rock-salt NaBr: theory against experiment

Band gap. Experiment gives 7.5 eV (NaCl structure), 7.4 eV, 7.7 eV (single crystal) and 6.7 eV (optical gap, lowest absorption peak). Calculations give 4.99 eV with r²SCAN+rVV10, 4.15 eV with revPBE, 6.65 eV with GW (G0W0 from PBEsol), 4.06 eV with PBEsol, 6.03 eV with PBE0, 3.87 eV with LDA, 6.74 eV with GW (G0W0 from PBE), 5.30 eV with HSE06, 6.79 eV with M05, 4.08 eV with PBE, 5.05 eV with SCAN+rVV10, 4.56 eV with OFR2, 4.08 eV with SOGGA and 7.48 eV with G0W0 from HSE06, on the r²SCAN+rVV10 structure.

Thermal expansion at 300 K. Measurements give 41.8 10⁻⁶/K (cubic, single crystal). Calculations give 34.06 10⁻⁶/K with LDA, 39.72 10⁻⁶/K with PBEsol, 40.68 10⁻⁶/K with PET-OMAD-S (machine-learned potential) and 44.34 10⁻⁶/K with PBE.

Poisson's ratio. In the lab it is 0.26 (cubic, 293 K, polycrystal average from single-crystal data), 0.27 (single crystal, 300 K, isotropic average of handbook single-crystal elastic constants), 0.267 (rock salt, 300 K, Hill average of single-crystal constants, ultrasonic pulse) and 0.264 (rock salt, 295 K, Hill average of single-crystal elastic constants, ultrasonic pulse). Calculations give 0.253 with B3LYP, 0.252 with PET-OMAD-S (machine-learned potential), 0.247 with r2SCAN, 0.252 with HSE06, 0.274 with LDA, 0.257 with PBE, 0.252 with PBE0, 0.249 with RPBE, 0.24 with BEEF-vdW, 0.268 with PBEsol+D3(BJ), 0.229 with SCAN, 0.242 with revTPSS, 0.263 with PBEsol and 0.247 with MACE-MPA-0 (machine-learned potential).